First-principles data

## rubidium praseodymium selenide (RbPrSe2) (space group R-3m, #166)
HSE06 results
remark: 4f levels left out
computed least direct gap: 3.18 eV

## C54 titanium disilicide, compare: structure
BEEF-vdW results
formation energy in BEEF-vdW: -0.531 eV per atom
spread of the formation energy over BEEF-vdW's ensemble: 0.237 eV per atom
spread of the energy above the lower structure in its try's report: 33 meV per atom
share of the ensemble in which it lies below the lower structure in its try's report: 41 %
measured: formation enthalpy = -42.9 kcal/mol, or -0.62 eV/atom (298 K)

## intermetallic HfAuGa (space group P-6m2, #187)
r2SCAN results
shear modulus: 71 GPa
Young's modulus: 182 GPa

## LaGeBO5 (space group P31)
r2SCAN results
volume: 12 Å³/atom
measured: volume = 12.23 Å³/atom (diffraction)

## GaAs, doped with 10^19.3 cm⁻³ Zn, grown at 900 °C with anion share 0.8
HSE (33% exact exchange) defect energies in mass action results
log10 of the holes per cm³: 19.30
supersaturation: -0.372 eV

## BAs with 10^18.8 silicon dopant atoms per cubic centimetre, synthesized at 1400 °C with the anion share set to 0.5
VASP (PBEsol with hybrid band edges) results
log10 of the holes per cm³: 18.80
acceptor level: 0.0461 eV
log10 of the compensating charge per cm³: 15.5
log10 of the solubility per cm³: 19.94
supersaturation: -0.687 eV

## intermetallic NpCdSn2 (space group P4/mmm, #123)
r2SCAN results
energy above competing phases: -8 meV/atom
states at Fermi level: 0.51 per eV per atom

## 10^20.7 cm⁻³ Al-doped 4H-SiC from growth at 1900 °C and anion share 1
VASP (PBEsol with hybrid band edges) results
log10 of the holes per cm³: 18.15
log10 of the compensating charge per cm³: 19.43
supersaturation: 0.504 eV

## FeCa2O3I (space group P4/nmm, #129)
r²SCAN+U+rVV10 results
formation energy: -2.4 eV/atom

## lanthanum ruthenium boride (LaRu3B2) (space group P6/mmm, #191)
r2SCAN results
density: 9.46 g/cm³
energy above competing phases: 50 meV/atom
cohesive energy: 6.31 eV/atom
states at Fermi level: 0.62 per eV per atom

## Ni5Al3Si7 (space group Cmmm)
r2SCAN results
magnetic moment: 0.0 μB/atom

## scheelite-type BaWO4 (space group I41/a)
r2SCAN results
volume: 17 Å³/atom